First-principles data

According to DFT-PBEsol, SrBi2O6 [P-31m] has an a of 5.571 angstrom and a c of 5.342 angstrom. In experiments on it, a = 5.541, c = 5.34 Å (diffraction).

At the DFT (r2SCAN) level, chalcostibite CuSbS2 [Pnma] shows a cohesive energy E_coh of 3.41 eV per atom.

At the DFT (r2SCAN) level, CoFe2O4 [Imma] shows a cohesive energy E_coh of 5.20 eV per atom.

At the DFT (LDA) level, Cs2ZnGe3Te8 [P2_12_12_1] shows an a of 7.993 angstrom, a b lattice parameter of 12.628 angstrom and a c of 18.409 angstrom. Experimentally, Cs2ZnGe3Te8 (P212121) has a = 8.134, b = 13.114, c = 18.826 Å (293 K, diffraction, on the paper's own axes).

According to DFT-PBEsol, LuNiC2 [Amm2] has a longitudinal sound velocity of 5.87 km/s, a transverse sound velocity v_t of 3.40 km/s and a Debye temperature (Θ_D) of 497 K. Experiment gives LuNiC2 (monoclinic CDW superstructure, Cm) a Debye temperature of 500 K (single crystal, calorimetric, low temperature specific heat).

At the vdW-DF2 level, MnP-type PdGe shows an enthalpy of formation of -0.28 eV per atom.

At the DFT (r2SCAN) level, LiClO4 [Pnma] shows a V/N of 11.8 Å^3/atom. Experiment gives it a volume of 11.91 Å³/atom (173 K, diffraction).

At the vdW-DF3-opt2 level, zinc-blende CdS [F-43m] shows a stiffness matrix element C33 of 70.1 GPa, a stiffness matrix element C44 of 24.1 GPa and a stiffness matrix element C66 of 24.1 GPa.

At the r2SCAN+D4 level, MnP-type RhGe shows an a of 5.649 angstrom, a b lattice parameter of 3.292 angstrom and a c of 6.421 angstrom. When it is measured, a = 5.7, b = 3.25, c = 6.48 Å (diffraction, on the paper's own axes).

According to MS2, B2 TlBr has a zone-center TO phonon frequency of 37.6 cm⁻¹. Measurements on TlBr (Pm-3m) find a zone-centre TO phonon of 43 cm⁻¹ (table mostly at 300 K).

According to optB86b-vdW, B2 MgAg [Pm-3m] has an aggregate shear modulus of 29.9 GPa, a Young's modulus (isotropic average) of 78.5 GPa, a ν_iso of 0.312, a stiffness matrix element C11 of 87.4 GPa, a stiffness matrix element C12 of 60.8 GPa and a stiffness matrix element C13 of 60.8 GPa. In the lab, it shows a C11 of 84 GPa (B2, single crystal, 298 K) and a C12 of 56 GPa (B2, single crystal, 298 K).

According to HSE06+D3, helvite (Be3Mn4Si3O12S) (remark: D3 may have made this false) has an a of 8.218 angstrom. As measured, it has a = 8.294 Å (helvine).